First-principles data

LaSi2TaO8 (space group I-4m2)
functional: WC
computed direct band gap: 3.109 eV

Mg2ZnO3 (space group I4/mmm), +0.8% uniaxial strain along [001]
functional: r2SCAN
average Poisson strain: -0.223 %

RuNiCuAl3 (space group P4mm)
functional: r2SCAN+rVV10
DOS within ~0.2 eV of EF: 0.368 states/eV per atom

CuInPbTe3Se (space group P1), on the lattice of CuInSnTe3Se
functional: LDA
DOS within ~0.2 eV of EF: 0.193 states/eV per atom

Hf2V3Co (space group R-3m)
functional: HSE06
lowest zone-centre optic mode frequency (negative when imaginary): 38.90 cm-1

BiInS3 (space group P21/m), -0.8% biaxial strain in the (010) plane
functional: r2SCAN+D4+SOC
computed E_gap: 1.06 eV
observed: BiInS3 (Pnma): band gap 1.3 eV (film, 500 nm, optical absorption)

NbAl (space group Fd-3m), on the lattice of WAl
functional: HSE06
lowest zone-centre optic mode frequency (negative when imaginary): 243.7 cm-1

Pb3CdSnS5 (space group R3m), -0.5% uniaxial strain along [0001]
functional: PBEsol
lowest zone-centre optic mode frequency (negative when imaginary): 36.15 cm-1

CaLaIr (space group I4mm)
functional: BLYP
remark: doubtful
DOS within ~0.2 eV of EF: 0.605 states/eV per atom
Fermi-surface average of vF: 2.261 10⁵ m/s

Rb4Se3S (space group P3m1)
functional: HSE06
computed direct band gap: 2.152 eV

ZrTiN2 (space group P-6)
functional: r2SCAN
ΔEf: -1.55 eV per atom

HfNb2Pt (space group P42/mmc)
functional: PET-OMat-S (machine-learned potential)
lowest zone-centre optic mode frequency (negative when imaginary): 81.14 cm-1